- SrAuCuSi2 (I-4m2), -1.6% uniaxial strain along [001]: r2SCAN meta-GGA electronic DOS in a window of about ±0.2 eV centered on the Fermi energy 0.301 states/eV per atom, E_strained − E_unstrained 1.908 meV/atom, axial stress under uniaxial loading (tensile positive) -2.096 GPa
- tetragonal Zn₄SSe₂Te (I4̄2m), uniaxially strained by -3% along [001]: AM05+U E_strained − E_unstrained 3.122 meV/atom, axial stress under uniaxial loading (tensile positive) -1.438 GPa
- SrCuTeF (P4/nmm), +2.4% uniaxial strain along [100]: HSE06 hybrid DFT calculated min. direct gap 2.361 eV
- cubic CaSiO₃ perovskite (Pm3̄m): DFT-LDA cell volume per atom 8.9 Å3/atom [observed: CaSiO3 (P-1): volume 12.56 Å³/atom (diffraction)]
- trigonal Sr₃Hg₂Mg₂P₄ (P3̄m1): DFT-LDA electronic DOS in a window of about ±0.4 eV centered on the Fermi energy 0.322 states/eV per atom
- cubic Ba₂GaSbO₆ (Fm3̄m): MACE-MPA-0+D3(BJ) (machine-learned potential) G_VRH 80.40 GPa, isotropic Young's modulus in the Voigt–Reuss–Hill (VRH) scheme 203.2 GPa, elastic stiffness constant C11 213.8 GPa, elastic stiffness constant C12 108.0 GPa, elastic stiffness constant C44 106.5 GPa, Voigt-Reuss-Hill Poisson ratio ν_VRH 0.264
- rhombohedral Mg₃Pd₃In (R3̄m): DFT-LDA cell volume per atom 17.3 Å3/atom
- orthorhombic W₂Mo (Fmmm): r²SCAN+SOC calculated E_gap 0.00 eV
- tetragonal Ba₂AgCu (P4/mmm): HSE06 hybrid DFT calculated E_gap 0.00 eV
- tetragonal Zn₂SSe (I4̄2d): r2SCAN meta-GGA calculated E_gap 2.24 eV
- cubic CaBrF (F4̄3m): r2SCAN meta-GGA average electronic part of the relative permittivity 2.781, directionally averaged long-wavelength refractive index 1.668, optical birefringence (extraordinary minus ordinary) 0.000
- SiO2 (Pbca): r2SCAN meta-GGA calculated E_gap 6.87 eV [observed: SiO2 (quartz, P3121): band gap 9.0 eV (approximate)]